{"formula": "Sr2IrO4", "sg": "P2/m", "xc": "HSE06", "atomic volume [Å³ per atom]": 17, "measured": "Sr2IrO4 (I41/acd): volume = 13.89 Å³/atom (diffraction)"}
{"formula": "thortveitite-type In2Si2O7", "case": "+1.6% axial strain in the [001] direction", "xc": "HSE06", "atomic volume [Å³ per atom]": 12, "measured": "unstrained In2Si2O7 (C2/m): volume = 11.89 Å³/atom (300 K, diffraction)"}
{"formula": "NbIr2Cu3Al2 intermetallic", "sg": "P3m1, No. 156", "xc": "PBEsol", "atomic volume [Å³ per atom]": 15}
{"formula": "ZrScAg8 intermetallic", "sg": "C2/m, No. 12", "xc": "r²SCAN", "atomic volume [Å³ per atom]": 18}
{"formula": "C8H6P2O2Te4", "sg": "P-1, No. 2", "case": "external pressure of 1.5 GPa", "xc": "rVV10", "atomic volume [Å³ per atom]": 15}
{"formula": "PdS (palladium sulfide)", "sg": "P63/mmc, No. 194", "case": "ε_biax = -1% in the (0001) plane", "xc": "PBEsol", "atomic volume [Å³ per atom]": 16, "measured": "unstrained PdS (P42/m): volume = 17.07 Å³/atom (diffraction)"}
{"formula": "TmAgSe2", "sg": "P-421m", "xc": "SevenNet-0 (machine-learned potential)", "atomic volume [Å³ per atom]": 24}
{"formula": "γ-SeO2", "xc": "r²SCAN+D3(BJ)", "atomic volume [Å³ per atom]": 14, "measured": "SeO2 (P42/mbc): volume = 14.65 Å³/atom (173 K, diffraction)"}